PdK₂TeSe in Imm2 | hybrid DFT (HSE06) | computed VBM–CBM gap: 1.2 eV
Cr₁₁Rb₈Cs₂Te₁₆ in Cm | hybrid DFT (HSE06) | computed VBM–CBM gap: 1.6 eV
GaAlSi2Se2 in P-3m1 | hybrid DFT (HSE06) | computed VBM–CBM gap: 1.5 eV
NaGaSnP2 in P63mc | hybrid DFT (HSE06) | computed VBM–CBM gap: 1.2 eV
ThBeN₂ in R3̄m | r2SCAN+rVV10 | computed VBM–CBM gap: 2.7 eV
tetragonal double perovskite GaSr₂SbO₆ | hybrid DFT (HSE06) | computed VBM–CBM gap: 3.3 eV; vs experiment: band gap 3.83 eV (B-site ordered tetragonal double perovskite, powder, 300 K, diffuse reflectance)
KCuO in Cmcm | hybrid DFT (HSE06) | computed VBM–CBM gap: 2.4 eV
BeSe in P6₃mc | hybrid DFT (HSE06) | computed VBM–CBM gap: 3.9 eV; vs experiment: BeSe (adamantine, F-43m): band gap 4.3 eV (300 K)
Be9Sb2SiTe8 in Pmm2 | hybrid DFT (HSE06) | computed VBM–CBM gap: 0.8 eV
NiPtC₆N₆ in Fm3̄m | DFT (r2SCAN) | computed VBM–CBM gap: 3.8 eV
Ga₃In₂La₃O₁₂ in Ia3̄d | hybrid DFT (HSE06) | computed VBM–CBM gap: 4.5 eV
Hf₄CN₃ in R3̄m | DFT (r2SCAN) | computed VBM–CBM gap: 0.0 eV
Cu2Se in P21/c | r2SCAN+rVV10 | computed VBM–CBM gap: 0.1 eV; vs experiment: Cu2Se (phase not stated): band gap 1.2 eV
GaLiO₂ in Cm | hybrid DFT (HSE06) | computed VBM–CBM gap: 3.3 eV; vs experiment: GaLiO2 (Pna21): band gap 5.6 eV (powder, optical band gap)
InN in P4₂/mnm | DFT (r2SCAN) | computed VBM–CBM gap: 0.1 eV; vs experiment: InN (phase not stated): band gap 0.7 eV (typical value)
MgIrAl2 in P42/mnm | hybrid DFT (HSE06) | computed VBM–CBM gap: 0.0 eV
ordered Cs₂TeSe₁.₅S₀.₅ in Pm | DD-RSH-CAM with spin-orbit coupling | computed VBM–CBM gap: 2.4 eV
CuNaKAsSe₄ in I4̄ | r2SCAN+rVV10 | computed VBM–CBM gap: 1.0 eV
GaBe₂CuTe₄ in I4̄2m | hybrid DFT (HSE06) | computed VBM–CBM gap: 1.6 eV
CoLiO₂ in Fd3̄m | DD-r2SCANH | computed VBM–CBM gap: 4.5 eV
ordered CdTa₀.₅Nb₀.₅O₃ in Ima2 | DFT (r2SCAN) | computed VBM–CBM gap: 2.6 eV
SnAl₄K₂Te₈ in P4 | hybrid DFT (HSE06) | computed VBM–CBM gap: 2.2 eV
Nb₃SI₇ in C2/m | r2SCAN+D4 | computed VBM–CBM gap: 0.8 eV
AlBe₃CuO₅ in P3m1 | r2SCAN+U | computed VBM–CBM gap: 3.3 eV